Calculated properties

r2SCAN0 gives Li2BeF4 in R-3 a computed min. direct gap of 11.34 eV, a density ρ of 2.23 g cm⁻³ and an E_hull (compound itself excluded from the hull) of -10 meV atom⁻¹.

PBE gives NaNbO3 in R3c a computed min. direct gap of 2.88 eV. In experiments on NaNbO3 (Pbcm), the smallest direct gap is 4.45 eV (295 K, spectroscopic ellipsometry).

HSE06 gives Bi1 Cs1 F6 Rb2 in P2_1, #4 a computed min. direct gap of 6.42 eV.

HSE06 gives Hf1 Lu2 O5 in Cc, #9 a computed min. direct gap of 6.26 eV.

HSE06 predicts that Hg2PtF6 in I4/mmm has a computed min. direct gap of 2.83 eV, a density ρ of 5.41 g cm⁻³ and an E_hull (compound itself excluded from the hull) of 82 meV atom⁻¹.

PBE gives A-site-ordered perovskite CaCu3Mn4O12 a computed min. direct gap of 0.17 eV.

HSE06 predicts that H6 Rb2 Ti1 in Fm-3m, #225 has a computed min. direct gap of 3.61 eV.

HSE06 gives B2 Ge1 O6 Sr1 in R-3, #148 a computed min. direct gap of 6.84 eV.

r2SCAN predicts that B1 Na1 Se2 in C2/m, #12 has a computed min. direct gap of 2.63 eV.

r2SCAN+rVV10 gives As7 K4 Li3 O42 Te7 in P312, #149 a computed min. direct gap of 3.62 eV.

HSE06 gives Dy1 Se2 Tl1 in R-3m, #166 (remark: 4f levels left out) a computed min. direct gap of 2.54 eV.

r2SCAN gives Eu1 F6 Sc1 in Fm-3m, #225 a computed min. direct gap of 1.00 eV.

HSE06 predicts that Ba1 La1 O4 Sc1 in Cmcm, #63 has a computed min. direct gap of 4.82 eV.

r2SCAN+U gives Fe1 Ni1 O5 V1 in C2/c, #15 a computed min. direct gap of 2.07 eV.

HSE06 predicts that Cl6 K1 Sb1 in Fm-3m, #225 has a computed min. direct gap of 3.06 eV.

HSE06 predicts that CuW3TeI5 in P-1 has a computed min. direct gap of 2.20 eV.